Simulation summary

Q: What does hybrid DFT (HSE06) give for half-Heusler TiPtGe (-0.8% (001) biaxial strain)?
A: The mean atomic volume is 17.3 Å³ per atom.

Task: estimate the DFT (r2SCAN) result for zinc blende Sn0.5Ge0.5.
Answer: mean atomic volume 28.8 Å³ per atom

Measurements on unstrained CdS (F-43m) find a volume of 24.81 Å³/atom (diffraction).
Task: estimate the DFT (r2SCAN) result for zinc-blende CdS (F-43m) (-1% uniaxial strain along [110]).
Answer: mean atomic volume 25.4 Å³ per atom

Task: estimate the MACE-MPA-0 (machine-learned potential) result for RuCo2Ni2 (R-3m).
Answer: mean atomic volume 11.8 Å³ per atom

Q: What does SevenNet-0+D3(BJ) (machine-learned potential) give for MgHfSiO5 (C2/c)?
A: The mean atomic volume is 12.8 Å³ per atom.

Task: estimate the HSE12s result for TaW6 (R-3m).
Answer: mean atomic volume 16.0 Å³ per atom

Task: estimate the SCAN+rVV10 result for Mn2InGe (P4/mmm) (remark: doubtful: it relaxed to a cell whose proportions differ from the given one's by over 8%).
Answer: mean atomic volume 15.9 Å³ per atom

Measurements on GeO2 (P42/mnm) find a volume of 9.22 Å³/atom (diffraction).
Task: estimate the MACE-MPA-0+D3(BJ) (machine-learned potential) result for GeO2 (I-4m2).
Answer: mean atomic volume 17.1 Å³ per atom

Task: estimate the hybrid DFT (HSE06) result for Rh3Al5 (P-6m2).
Answer: mean atomic volume 14.7 Å³ per atom

In the lab, MgSO4 (Pnma) shows a volume of 11.30 Å³/atom (4 K, diffraction).
Q: What does DFT (r2SCAN) give for MgSO4 (I-4)?
A: The mean atomic volume is 17.0 Å³ per atom.

Task: estimate the r2SCAN+SOC result for ScLaAgCu (F-43m).
Answer: mean atomic volume 22.6 Å³ per atom

Task: estimate the DFT (PBEsol) result for NbCoNiAl (F-43m).
Answer: mean atomic volume 12.9 Å³ per atom

Q: What does HISS give for Sn2Ge3C (P3m1) (-1.2% biaxial strain in the (10-10) plane)?
A: The mean atomic volume is 21.5 Å³ per atom.

Measurements on Sr2Pb (Pnma) find a volume of 38.47 Å³/atom (diffraction).
Q: What does PET-OMat-S (machine-learned potential) give for Sr2Pb (Fm-3m)?
A: The mean atomic volume is 44.3 Å³ per atom.

In experiments on MgO (Fm-3m), the volume is 9.33 Å³/atom (diffraction).
Task: estimate the hybrid DFT (HSE06) result for MgO (P42/mnm).
Answer: mean atomic volume 12.4 Å³ per atom

Task: estimate the DFT (PBEsol) result for ordered Zr0.5Ti0.5Zn2 (F-43m).
Answer: mean atomic volume 15.3 Å³ per atom

Task: estimate the HSEsol result for La2Mn3CoGe4 (C222).
Answer: mean atomic volume 19.2 Å³ per atom

Q: What does PET-OMAD-S (machine-learned potential) give for TiIrRhIn (I-4m2) (-1% biaxial strain in the (001) plane)?
A: The mean atomic volume is 15.2 Å³ per atom.

Task: estimate the hybrid DFT (HSE06) result for Fe3Rh (Pm-3m) (remark: not the ground state).
Answer: mean atomic volume 13.3 Å³ per atom

Task: estimate the DFT (PBEsol) result for Mo2Ir (P-6m2).
Answer: mean atomic volume 14.9 Å³ per atom

Q: What does DFT (PBEsol) give for Nb2TaV3 (R-3m)?
A: The mean atomic volume is 15.7 Å³ per atom.

Q: What does r2SCAN+rVV10 give for Ag2Al2SSe3 (C2) (+2.4% uniaxial strain along [100])?
A: The mean atomic volume is 23.4 Å³ per atom.

Q: What does MS-B86bl give for Hf2ZrIr6Pt3 (C2/m) (-1.5% (001) biaxial strain)?
A: The mean atomic volume is 14.9 Å³ per atom.

Q: What does r2SCAN+rVV10+SOC give for Zn4SSe3 (I-42m) (+1% uniaxial strain along [001])?
A: The mean atomic volume is 21.7 Å³ per atom.